Simulation summary

[r2SCAN] ReW2Si6 (Fmmm): theoretical bandgap energy = 0.00 eV
[r2SCAN] Bi2Pd5 (C2/m): bulk elastic modulus = 125 GPa
[the study of adsorption in HSE06 (starting from r2SCAN's structures)] Ta4Ni5O15(0001) surface (R-3), slab: large: ΔE_ads(OH) at the HSE06 level = 1.36 eV
[r2SCAN] BeCu8Pt16Lu7 (P4/mmm): magnetic moment = 0.00 Bohr magnetons per atom
[r2SCAN+rVV10] HfScMgRb3O6 (P-6c2): shear modulus = 62 GPa, elastic modulus = 155 GPa
[r2SCAN] DySbO3 (Pnma): formation energy per atom = -2.58 eV/atom
[r2SCAN+rVV10] Zn(OH)Cl (Pbca): formation energy per atom = -1.40 eV/atom
[r2SCAN+rVV10] Bi2SrO4 (C2/m): formation energy per atom = -1.90 eV/atom
[HSE06] Al8InNa7K8Rb8F48 (Fm-3m): theoretical bandgap energy = 5.53 eV
[r2SCAN] Sn5InFe5MnSc (Cmmm): magnetic moment = 0.02 Bohr magnetons per atom
[r2SCAN] Zr7Hf2Mg3Li12N18 (Cm), neutral N-site vacancy (VN): M_tot(with vacancy) − M_tot(pristine) = 0.00 μ_B
[PBEsol] Zr3Hf2Ge5 (R-3m): magnetic moment = 0.00 Bohr magnetons per atom
[r2SCAN] Rh2Y2Si(100) surface (C2/c): work function = 3.30 eV
[r2SCAN] Pt3Ca7 (P63mc): formation energy per atom = -0.73 eV/atom
[r2SCAN+rVV10] Ba2SF2(0001) surface (P-3m1): IE (semilocal DFT) = 4.57 eV, depth of the conduction band minimum below the vacuum level in semilocal DFT = 0.95 eV
[r2SCAN] potassium dimolybdate (C2/m): mean atomic volume = 20.2 Å3/atom [measured: K2Mo2O7 (P-1): volume = 15.79 Å³/atom (diffraction)]